DFT results

We ran GGA-PBEsol on the (0001) surface of Sn (P63/mmc) (7.5 Å film, hydrogen-capped) and found that its ionization potential is 4.66 eV.

We ran SevenNet-0 (machine-learned potential) on an atomically thin sheet of Cr2AsPS8 and found that its energy of formation is -0.37 eV per atom.

When TiTaC2(110) (P4/mmm) (11.0 Å film) is calculated with GGA-PBE, the density of states within about 0.2 eV of the Fermi level is 0.314 states/eV per atom.

When Sb substituting for Se in a sheet of GeSe (under -1% of biaxial strain in its plane, 1 in 16) is calculated with GGA-PBE (remark: doubtful), the electron affinity is 4.58 eV.

We ran GGA-PBE on a neutral C vacancy in Zr2CSe (R-3m) (28-atom cell, from the pure elements) (remark: doubtful: it includes the strain energy of another functional's geometry) and found that its defect formation energy is 3.12 eV.

We ran r²SCAN on Sn6CuAu5(10-10) (P-3m1) (11.2 Å film) and found that its density of states within about 0.2 eV of the Fermi level is 0.469 states/eV per atom.

When the (001) surface of VO2(R) (7.1 Å film) is calculated with RPBE, the net moment is 0.20 μB per atom.

We ran GGA-PBEsol on Co3Fe (C2/c) and found that its volume is 10.6 Å³ per atom.

We ran WC on a Ti_In center in Ga2InAs3 (I-4m2) (1 in 5) and found that its calculated widest gap near the Fermi level is 0.612 eV and its calculated gap between filled and empty levels is 0.000 eV.

When WMo2O9 (Cmmm) is calculated with GGA-PBE, the density is 4.720 g/cm³, the mean distance to the nearest neighbour is 1.911 Å, the lattice constant a is 7.428 Å, the lattice constant b is 12.89 Å, the lattice constant c is 3.820 Å and the mean distance from W to its 6 nearest neighbours is 1.914 Å.

When KCo2In9 (P6/mmm) is measured, the volume is 23.63 Å³/atom (293 K, diffraction). We ran GGA-PBE on KCo2In9 (P6/mmm) and found that its volume is 24.4 Å³ per atom.

When a C_N center (site 5 of 8) in AlGaN2 (P3m1) (12.5% C) is calculated with GGA-PBEsol, the calculated widest gap near the Fermi level is 0.785 eV and the calculated gap between filled and empty levels is 0.000 eV.